Calculated properties

| formula | space group | case | theory | remark | result | experiment |
|---|---|---|---|---|---|---|
| AgAsSe | Pnma | - | r²SCAN | - | average volume per atom 26 A^3/atom | - |
| Hf4ZnN2(130) | Cmcm | - | r²SCAN | - | work function φ 3.7 eV | - |
| Ga2VO4(211) | Imma | - | r²SCAN | - | work function φ 4.6 eV | - |
| ordered Ba0.5Sr0.5O | I4_1/amd | - | r²SCAN | - | average volume per atom 19 A^3/atom | - |
| Sc3IrO6 | R-3 | - | an optimally tuned hybrid (PBE-based, with a spin-orbit correction) | - | offset of the lowest direct gap above the band gap, calculated with the optimally tuned hybrid 0.02 eV | - |
| Sr2Al2O5 | Ima2 | N_O | the study of a defect (r2SCAN+rVV10, along one configuration coordinate) | - | total Huang-Rhys (HR) factor of the defect centre 20.4; width of the acceptor-related luminescence band at room temperature 0.73 eV | - |
| AgGa3(NO2)4(NO3)16 | P1 | (001) surface | r2SCAN+rVV10 | perhaps lowered by a distortion | surface energy 0.3 J/m2 | - |
| Na2UW2O10 | P-1 | - | r²SCAN | - | bulk modulus K 60 GPa | - |
| Ag2HgGeTe2S2 | C2 | (11-1) surface | r2SCAN+rVV10 | - | surface energy 0.3 J/m2 | - |
| C12N2F10 | C2/c | - | r2SCAN+rVV10 | - | average volume per atom 11 A^3/atom | volume 12.19 Å³/atom (298 K, diffraction) |
| Sc3ZrO(111) | P4/mmm | - | r2SCAN+rVV10 | - | surface energy 1.4 J/m2 | - |
| Gd7BiNb8O32 | C2 | share: 15 | HSE06 with 15% exact exchange | - | band gap calculated using HSE06 with 15% Hartree–Fock exchange 4.18 eV | - |